Compound, Symmetry, Case, Theory, Remark, Result, measured
BaSiO3, R-3m, -1.5% biaxial strain in the (0001) plane, SCAN, -, electron effective mass 0.43 m0, -
VMoPt₄, Pmmm, -, revTPSS, -, electronic density of states near the Fermi level (within about 0.2 eV) 0.660 states/eV per atom, -
Ag₂CoSiTe₄, I-4, -, DFT-HSE06, not the ground state, volume per atom 30 Å³/atom, -
Ge₅Te₇, C2/m, on the lattice of Ge5Se7, DFT-r2SCAN, doubtful, electronic density of states near the Fermi level (within about 0.4 eV) 0.426 states/eV per atom, -
YGe₂, P6/mmm, on the lattice of YSi2, SCAN, -, electronic density of states near the Fermi level (within about 0.2 eV) 0.527 states/eV per atom; mean Fermi velocity ⟨vF⟩ 7.430 10⁵ m/s, -
Ba₂GaNbO₆, P4/mmm, -1.6% uniaxial strain along [100], MACE-MPA-0 (machine-learned potential), without LO-TO splitting, highest-frequency Γ mode without LO–TO splitting 645 1/cm, -
zinc germanium phosphide, R3m, -, RPA@r2SCAN, -, formation energy -0.2 eV per atom, "ZnGeP2 (I-42d): formation enthalpy -96.7 kJ/mol, or -0.251 eV/atom"
sodium hexafluorohafnate, Immm, -, SevenNet-l3i5 (machine-learned potential), -, K0 49 GPa, -
Hf3VN, Pm-3m, -, PET-OMat-S (machine-learned potential), -, K0 156 GPa, -
PbCd₂SnS₄, Pmmm, -, mBEEF, -, formation energy -0.5 eV per atom, -
MgMnSe2, P-4m2, -, AM05, -, computed bandgap energy 0.9 eV, -
C₆H₈N₂O₂, P2₁/c, "+2% biaxial strain in the (010) plane, other dimensions held", r2SCAN0, -, computed bandgap energy 4.2 eV, -
V12Cr2SiGe, Fm-3, -, PET-OMat-S (machine-learned potential), -, formation energy -0.2 eV per atom, -
AlB2, P6/mmm, +1% uniaxial strain along [1-100], HSE12, -, electronic density of states near the Fermi level (within about 0.2 eV) 0.101 states/eV per atom; E_strain 1.540 meV/atom; uniaxial stress σ (positive in tension) 6.062 GPa, -
SnWS₃Se, R3m, -, r2SCAN+D3(BJ), -, formation energy -0.5 eV per atom, -
CdZnSSe, P6₃mc, -, WC, -, computed bandgap energy 1.0 eV, "Cd0.5Zn0.5S0.5Se0.5 (wurtzite, P63mc): band gap 2.43 eV (film, 300 K, optical transmission)"
Ag₂InSeS₂, Cc, +2% biaxial strain in the (001) plane, SOGGA, "doubtful: the average over energy may be far from the value at the Fermi level itself, and can even change the other way", electronic density of states near the Fermi level (within about 0.4 eV) 0.485 states/eV per atom, -
MnRu₅Sn₆, C2/m, -, DFT-PBEsol, -, volume per atom 19 Å³/atom, -
β-nickel diarsenide, -, "+2.25% biaxial strain in the (001) plane, other dimensions held", r2SCAN+rVV10, -, computed bandgap energy 0.0 eV, "unstrained NiAs2 (β, rammelsbergite, marcasite type, Pnnm): band gap 0.05 eV (ceramic, approximate thermal gap from 400-500 K data, sintered sample, resistivity versus temperature)"
LaIr2Zn2, I4/mmm, +5.4% shear strain between [100] and [001], BLYP, -, electronic density of states near the Fermi level (within about 0.2 eV) 0.432 states/eV per atom; E_strain 3.219 meV/atom; τ 0.952 GPa, -
Hf₄O₄TeS₃, Amm2, -, rev-vdW-DF2, -, formation energy -2.6 eV per atom, -
FeCu3, I4/mmm, -, DFT-PBEsol, -, electronic density of states near the Fermi level (within about 0.2 eV) 0.680 states/eV per atom; mean Fermi velocity ⟨vF⟩ 3.379 10⁵ m/s; spin polarisation of the electronic states near the Fermi level -59.07 %; VRH shear modulus G 64.73 GPa; Young's modulus (Voigt–Reuss–Hill average) 172.4 GPa; elastic stiffness coefficient c11 224.7 GPa, -
Fe₂CoPt₃, P2/m, -, DFT-r2SCAN, -, net magnetic moment μ 1.6 μB/atom, -
W3TaS2Se4Te2, P3m1, -, r2SCAN+D3(BJ), -, volume per atom 21 Å³/atom, -
Ba₂MnMoO₆, Fm-3m, at 10 GPa, DFT-r2SCAN, -, volume per atom 13 Å³/atom, Ba2MnMoO6 (Fm-3m) at ambient pressure: volume 13.62 Å³/atom (diffraction)
Ru₅Al₆, Immm, -, DFT-PBEsol, -, volume per atom 14 Å³/atom, -
TaNi₄, I4/m, -, MACE-MPA-0 (machine-learned potential), -, wavenumber of the lowest-lying optical phonon at the Brillouin zone centre (negative if imaginary) 131.6 1/cm, -
MnFe2PtPd2, P2/m, -, PET-OMat-S (machine-learned potential), not the ground state; without LO-TO splitting, highest-frequency Γ mode without LO–TO splitting 234 1/cm, -
TaNbMo₂, Pmmm, "-3% biaxial strain in the (010) plane, other dimensions held", DFT-PBEsol, -, electronic density of states near the Fermi level (within about 0.2 eV) 0.588 states/eV per atom; mean Fermi velocity ⟨vF⟩ 7.624 10⁵ m/s; E_strain 51.26 meV/atom; mean in-plane stress σ∥ (positive = tensile) -18.21 GPa, -
Nb4SiC5, R3m, -, MS1, -, electronic density of states near the Fermi level (within about 0.2 eV) 0.655 states/eV per atom, -
Hf4Pt2In5, P2/m, -, PET-OMAD-S (machine-learned potential), -, K0 97 GPa, -
Ag4AuSnSb2, P-4m2, -, rMS-RPBEl, -, electronic density of states near the Fermi level (within about 0.2 eV) 0.319 states/eV per atom, -